How well do first-principles methods describe C5H10ClN3 (P21/c)?

Volume
- calculated, r2SCAN+rVV10: 9.22 Å³/atom
- measured: 9.56 Å³/atom (150 K, diffraction)